Computed values

intermetallic Zr2Be2Pb (Cmmm, #65)
functional: DFT (r2SCAN)
crystal density: 7.85 g/cm^3
energy above the lowest-energy combination of other phases: 28 meV atom⁻¹
cohesion energy: 4.68 eV/atom
DOS at the Fermi level: 0.39 per eV per atom

chalcopyrite-type ZnSiP2
functional: the study of doping limits (r²SCAN, against HSE06's band edges)
lowest Fermi level attainable by p-type doping, referenced to the VBM: -0.08 eV
n-type pinning energy below the CBM: -0.07 eV
lesser of the p-type doping limit above EV and the n-type doping limit below EC: -0.08 eV

Bi4As2Te3 (P-3m1)
functional: rev-vdW-DF2
net magnetization: 0.0 μ_B/atom

Sr6Si2O (P21/c, #14)
functional: DFT (r2SCAN)
calculated E_gap: 0.4 eV

barium niobium oxide Ba5Nb4O15 (P-3m1, #164)
functional: the study of doping limits (r²SCAN, against HSE06's band edges)
n-type pinning energy below the CBM: -0.06 eV
lowest Fermi level attainable by p-type doping, referenced to the VBM: 1.41 eV

Ba2Mg6Si3 (C2/m)
functional: DFT (r2SCAN)
crystal density: 2.71 g/cm^3
energy above the lowest-energy combination of other phases: 179 meV atom⁻¹
cohesion energy: 2.72 eV/atom
DOS at the Fermi level: 0.28 per eV per atom

Mg3TeO6 (R-3, #148)
functional: DFT (r2SCAN)
bulk modulus: 139 GPa

MgCu4Sn-type YMgNi4
functional: DFT (r2SCAN)
remark: the magnetic order is undecided
largest atom-resolved magnetic moment: 0.16 μ_B
Js: 0.07 T
unsigned degree of spin polarisation at EF: 26 %
magnetic energy difference ΔE = E_other − EFM (lowest-energy other order): 1 meV per magnetic atom

ScAsO3 (R3c, #161)
functional: hybrid DFT (HSE06)
calculated E_gap: 2.2 eV

ytterbium hafnium zirconium nitride YbHf2Zr2N4 (C2/m, #12)
functional: DFT (r2SCAN)
volume: 14 A^3/atom

RbOCN (Ima2)
functional: DFT (r2SCAN)
heat of formation: -1.1 eV/atom

magnesium manganese tungsten oxide Mg2MnWO6 (R3, #146)
functional: PBE0
heat of formation: -2.4 eV/atom

titanium copper antimonide Ti2CuSb3 (P-4m2, #115), (110) slab
functional: BEEF-vdW, on RPBE's structures
BEEF-vdW hydrogen adsorption energy E_ads: -0.35 eV

intermetallic Hf2Ta2Al3(11-20) (P6/mmm, #191)
functional: DFT (r2SCAN)
electron work function: 4.4 eV

wurtzite GaAs
functional: r²SCAN+rVV10
net magnetization: 0.0 μ_B/atom

iron oxide FeO (C2/c, #15)
functional: hybrid DFT (HSE06)
volume: 10 A^3/atom
observed: FeO (R-3m): volume 10.04 Å³/atom (12 K, diffraction)

platinum tin silicide Pt7SnSi2 (I4/mmm, #139), (001) slab
functional: DFT (r2SCAN)
remark: on the Pt side of (001), with the saddle 0.89 eV below the gas
r2SCAN H2S(g) dissociative chemisorption barrier: 0.00 eV

dysprosium indium germanide Dy5InGe2 (I4/mcm, #140), (001) slab
functional: RPBE
remark: on (001), with the saddle 2.82 eV below the gas
RPBE activation energy for CO2 dissociation from the gas phase: 0.00 eV

intermetallic YTiNi (P4/nmm, #129)
functional: revTPSS
volume: 19 A^3/atom

titanium copper hydride Ti16Cu32H (Fmm2, #42), NSP calculation
functional: DFT (r2SCAN)
crystal density: 7.38 g/cm^3
cohesion energy: 4.22 eV/atom
DOS at the Fermi level: 0.449 per eV per atom

intermetallic HfMo2(311) (Fd-3m, #227)
functional: RPBE
ΔE_H (RPBE): -0.916 eV

Rb16Li8Al8H47F (P1, #1)
functional: r²SCANh
heat of formation: -0.4 eV/atom

orthorhombic Sb2Se3 (Pnma, #62)
functional: r²SCAN+D4
crystal density: 5.67 g/cm^3
energy above the lowest-energy combination of other phases: -52 meV atom⁻¹
observed: density 5.81 g/cm³ (orthorhombic, 298 K)

wurtzite-derived Mg2PN3
functional: r²SCAN+rVV10
crystal density: 3.15 g/cm^3
energy above the lowest-energy combination of other phases: -247 meV atom⁻¹
cohesion energy: 4.77 eV/atom

AgCu2SbS4 (I-42m)
functional: DFT (r2SCAN)
volume: 21 A^3/atom

TlTb5Te4 (I4/m), interstitial Co
functional: r²SCAN+rVV10
remark: 4f moments left out
Eb of one added Co atom: -1.06 eV
effective volume of one added cobalt atom: 6.5 Å^3
change in total magnetic moment of the cell on adding one Co atom: 0.00 μ_B

magnesium niobium nitride Mg2NbN3 (C2/c, #15)
functional: MS2
heat of formation: -1.1 eV/atom

rhombohedral Bi2Te3 (R-3m, #166)
functional: DFT (r2SCAN)
electronic dielectric permittivity εel (r2SCAN meta-GGA): 23.90
observed: electronic permittivity 85 (in the basal plane)

strontium bismuth oxide SrBi2O6 (P-31m, #162)
functional: hybrid DFT (HSE06)
HSE06 Fermi surface complexity factor for electrons: 1
effective mass m* of electrons along the axis of smallest mass from the HSE06 hybrid functional: 0.38 m_0
effective mass m* of electrons along the axis of largest mass from the HSE06 hybrid functional: 0.55 m_0
smallest HSE06-calculated vertical energy difference between the electron band and the next band near the CB edge: 2.43 eV
assured HSE06 conduction-band complexity factor: 1
assured m*_DOS,e (HSE06): 0.42 m_0

hafnium niobium oxide HfNbO4 (I41md, #109), Mg in an interstitial position (Mg_i)
functional: DFT (r2SCAN)
remark: with one Nb atom pushed out of its site, with the framework broken
Eb of one added Mg atom: 0.60 eV

Zn8In7GaP8S8 (R3m, #160)
functional: B3LYP
net magnetization: 0.0 μ_B/atom

intermetallic PtInSn (F-43m, #216), neutral Sn monovacancy (V_Sn)
functional: DFT (r2SCAN)
vacancy-induced change in total magnetic moment: 0.00 μ_B